DFT results

[DFT-PBEsol] NbZn3Pt4 (space group #139): formation enthalpy = -0.44 eV per atom
[rev-vdW-DF2] YLuHgO2 (space group I4mm): DOS near EF (about ±0.2 eV) = 0.221 states/eV per atom
[r2SCAN+rVV10] ZrVO4 (space group #7): formation enthalpy = -3.21 eV per atom
[DFT-HSE06] LuMo5 (space group #123): calculated Eg = 0.00 eV
[HISS] CsRb2TlCl6 (space group R3): lowest zone-center optical phonon frequency (negative if imaginary) = 40.22 1/cm
[DFT-r2SCAN] K2HgSiS3Se (space group #8): static k value = 10.4
[DFT-PBEsol] CrB-type calcium monosilicide (space group #63), -1% strain applied along the [100] axis: DOS near EF (about ±0.2 eV) = 0.481 states/eV per atom, average vF = 3.779 10⁵ m/s, isotropically averaged Drude plasma energy = 3.091 eV, direction-averaged ρλ = 23.69 10⁻¹⁶ Ω m², E(ε) − E(0) = 0.590 meV/atom, tension-positive uniaxial stress = -0.828 GPa
[DFT-r2SCAN] RuPb2 (space group #140), pressure: 3 GPa: lowest zone-center optical phonon frequency (negative if imaginary) = 53.00 1/cm
[DFT-HSE06] HfV5 (space group #65): formation enthalpy = 0.14 eV per atom
[DFT-r2SCAN] CsGaSe2 (space group C2/c): lowest zone-center optical phonon frequency (negative if imaginary) = 26.29 1/cm, one-third of the trace of the high-frequency dielectric tensor = 3.987, long-wavelength index of refraction (isotropic average) = 1.997
[PET-OMAD-S (machine-learned potential)] γ-Sr2GeSe4, -1.5% biaxial strain parallel to (001): V/N = 27.6 Å³/atom; vs experiment: unstrained Sr2GeSe4 (Ama2): volume 28.70 Å³/atom (diffraction)
[HISS] CaAg2In (space group Fm-3m): V/N = 22.0 Å³/atom
[DFT-HSE06] Ba2AgCuS4 (space group #123): K0 = 52 GPa
[DFT-r2SCAN] PbBi2HfO6 (space group #146): V/N = 15.7 Å³/atom
[WC] TaAu4 (space group #12), in the unit cell of VAu4: DOS near EF (about ±0.4 eV) = 0.692 states/eV per atom
[DFT-r2SCAN] Mg2Zn2S3Te (space group #160), -0.75% biaxial strain parallel to (0001): lowest zone-center optical phonon frequency (negative if imaginary) = 33.57 1/cm
[MACE-MPA-0 (machine-learned potential)] ScRhPtPd (space group #47): K0 = 159 GPa
[DFT-r2SCAN] InBPSb (space group R3m) (remark: without LO-TO splitting): highest phonon wavenumber at q = 0 (without LO–TO splitting) = 731 1/cm
[vdW-DF-cx] CdYAsSe (space group #160): lowest zone-center optical phonon frequency (negative if imaginary) = 21.31 1/cm
[DFT-PBEsol] mercuric selenide (HgSe) (space group #154), -1.5% strain applied along the [1-100] axis: lowest zone-center optical phonon frequency (negative if imaginary) = 26.63 1/cm
[PBEsol on HSE06 bands with spin–orbit coupling] InAlZnO4 (space group #160): isotropic average of the electron mobility at T = 300 K = 265.7 cm²/(V s), μn (⊥ c, T = 300 K) = 282.0 cm²/(V s), μn (∥ c, T = 300 K) = 233.1 cm²/(V s)
[r2SCAN+D3(BJ)-ATM] PInO3 (space group #36): static k value = 10.5
[DFT-HSE06] Ca3W2N6 (space group #139), -3.6% biaxial strain parallel to (001), zero out-of-plane strain: DOS near EF (about ±0.4 eV) = 0.053 states/eV per atom, E(ε) − E(0) = 50.34 meV/atom, mean in-plane normal stress in the tension-positive convention = -17.93 GPa
[DFT-PBEsol] ScAgS2 (space group C2): formation enthalpy = -1.27 eV per atom
[DFT-r2SCAN] HfNb2Mo (space group #123), +1.5% shear deformation between [001] and [100]: mean NN distance = 2.807 angstrom, minimum first-shell coordination distance d_min of Nb = 2.745 angstrom, largest Nb–ligand distance in the first coordination shell = 3.247 angstrom
[r2SCAN+D3(BJ)-ATM] Ba2O5I (space group #5): DOS near EF (about ±0.2 eV) = 0.514 states/eV per atom
[MACE-MPA-0 (machine-learned potential)] ZrRh2 (space group Fd-3m): V/N = 16.7 Å³/atom
[SCAN] LiTaRuGe (space group #216): formation enthalpy = -0.53 eV per atom
[optB88-vdW] ZrSn3SSe7 (space group #156): calculated direct band gap = 0.778 eV
[r2SCAN+D3(BJ)+SOC] HfScAu8Zn2 (space group #2): DOS near EF (about ±0.4 eV) = 0.329 states/eV per atom
[DFT-HSE06] Mg2CdZn2Se5 (space group #119): calculated direct band gap = 2.551 eV, hole effective mass (harmonic mean over directions) = 0.400 m_0, arithmetic mean of the Voigt and Reuss shear moduli = 20.67 GPa, E_VRH = 55.00 GPa, elastic stiffness constant C11 = 87.99 GPa, elastic stiffness constant C12 = 27.79 GPa
[DFT-PBEsol] Hf2Ge (space group #140): DOS near EF (about ±0.4 eV) = 0.440 states/eV per atom